DFT results

Crystal	Space group	Case	Functional	Calculated Eg [eV]	experiment
magnesium zinc tin oxide (MgZnSnO4)	Imma	-	DD-r2SCANH+SOC	5.26	-
Ag3TaS2Te2	C2	-	HSE	1.26	-
TiO2-II	Pbcn	-1% biaxial strain in the (001) plane	GFN1-xTB (tight binding)	1.99	TiO2 (Pbcn): optical gap = 3.18 eV (nanostructure, roughly, taken as an indirect gap, at an unstated temperature, by EELS and diffuse reflectance, on a nanocrystalline powder)
tantalum niobium tungsten carbide (Ta2Nb3WC6)	P3m1	-	SCAN	0.00	-
cadmium tin sulfide (Cd3SnS4)	P4/mmm	-	HSE	0.00	-
hafnium tungsten carbide (HfW2C3)	P-3m1	lattice parameters set to HfNb2C3 values	vdW-DF2	0.00	-
intermetallic ZrRuPtZn	Pmmm	-	HSE	0.00	-
WNbS2Se2	Amm2	-	HSE03	0.00	-
CsRbTl2Hg2S4	P2	+1% biaxial strain in (001), no Poisson relaxation	mTASK	3.50	-
magnesium cadmium zinc telluride (MgCd2Zn3Te6)	P3m1	-	HSE	1.78	-
indium gallium aluminum nitride (InGaAlN3)	P3m1	-1% uniaxial strain parallel to [0001]	mBJ	1.85	-
calcium magnesium hydride (CaMg2H6)	P4/mmm	-	GGA-PBEsol	2.15	-